{"compound": "orthorhombic P", "space_group": "#64", "system": "at 2 GPa", "method": "optB86b-vdW", "theoretical band gap [eV]": 0.0, "measured": "P (black phosphorus (orthorhombic), Cmce) at ambient pressure: band gap = 0.33 eV (4.4 K, scanning tunneling spectroscopy)"}
{"compound": "TaSiC2", "space_group": "P63mc", "method": "MACE-MPA-0 (machine-learned potential)", "G_Hill [GPa]": 49.43, "E_Hill [GPa]": 134.8, "C11 [GPa]": 244.8, "C12 [GPa]": 108.2, "C13 [GPa]": 139.3, "C33 [GPa]": 225.3}
{"compound": "Mn2Sb2O5", "space_group": "P-3m1", "method": "DFT (LDA)", "remark": "doubtful: it includes the strain energy of another functional's geometry", "formation energy [eV/atom]": -1.1}
{"compound": "MoSe4W", "system": "nanosheet, +3.6% uniaxial strain in its plane, at right angles to a shortest lattice vector", "method": "Stillinger-Weber (force field)", "total energy per atom referenced to zero strain [meV atom⁻¹]": 13.96, "uniaxial membrane stress (negative in compression) [N/m]": 3.904}
{"compound": "monoclinic GeSi7", "space_group": "#8", "system": "at 2 GPa", "method": "hybrid DFT (HSE06)", "theoretical E_g (direct) [eV]": 1.522}
{"compound": "rhombohedral MoS4W", "space_group": "#160", "system": "+1.2% biaxial strain in the (0001) plane", "method": "PBE+D3(BJ)", "atomic volume [A^3/atom]": 18}
{"compound": "monoclinic CGeSi6", "space_group": "#8", "method": "DFT-PBEsol", "formation energy [eV/atom]": 0.1}
{"compound": "orthorhombic GePt2", "space_group": "#62", "method": "DFT-PBEsol", "atomic volume [A^3/atom]": 15}
{"compound": "monoclinic AlB2N4Sc", "space_group": "#6", "method": "DFT (LDA)", "remark": "doubtful: it includes the strain energy of another functional's geometry", "formation energy [eV/atom]": -1.3}
{"compound": "Sb2SeTe2", "system": "nanosheet, +1% uniaxial strain along a shortest lattice vector, other dimensions held", "method": "DFT-PBEsol", "remark": "without LO-TO splitting", "highest phonon wavenumber at q = 0 (without LO–TO splitting) [cm⁻¹]": 184}
{"compound": "tetragonal CsF5K2Mn", "space_group": "#127", "method": "PBE+U", "atomic volume [A^3/atom]": 20}
{"compound": "hexagonal Cl2P2SbV", "space_group": "#187", "method": "DFT (LDA)", "net magnetic moment μ [μ_B/atom]": 0.0}
{"compound": "SnHf3O8", "space_group": "P3m1", "system": "+0.5% biaxial strain in the (0001) plane", "method": "DFT (LDA)", "theoretical E_g (direct) [eV]": 3.848}
{"compound": "Zn3Hg3Se2Te4", "space_group": "P3m1", "method": "DFT-PBEsol", "lowest q = 0 optical phonon frequency ν_opt (minus sign if imaginary) [cm⁻¹]": 16.53}
{"compound": "L10 GaTi", "method": "DFT-PBE", "D_calc [g/cm3]": 6.191, "mean nearest-neighbour (NN) spacing [Å]": 2.814, "unit-cell parameter a [Å]": 2.816, "lattice constant c [Å]": 3.976, "average nearest-neighbor distance at the 12-coordinate Ga site [Å]": 2.815}
{"compound": "trigonal CdSe2Zn", "space_group": "#156", "system": "on the lattice of CdZnS2", "method": "DFT (LDA)", "m_h* (harmonic average over directions) [m_e]": 0.256}